Computed values

At the r2SCAN+D3 level, nickelphosphide (Ni3P) shows a net magnetization of 0.00 μ_B/atom.

At the BEEF-vdW level, Li2SO4·H2O (P2_1, #4) shows an average volume per atom of 10.9 Å³/atom. As measured, it has a volume of 10.33 Å³/atom (diffraction).

At the revPBE level, calomel (HgCl) (remark: it relaxed far from the starting structure) shows an average volume per atom of 43.3 Å³/atom. As measured, HgCl (I4/mmm) has a volume of 27.35 Å³/atom (diffraction).

According to PBEsol, SrZrO3 (Pnma) has an average volume per atom of 13.7 Å³/atom. Experimentally, SrZrO3 (Pnma) has a volume of 13.79 Å³/atom (diffraction).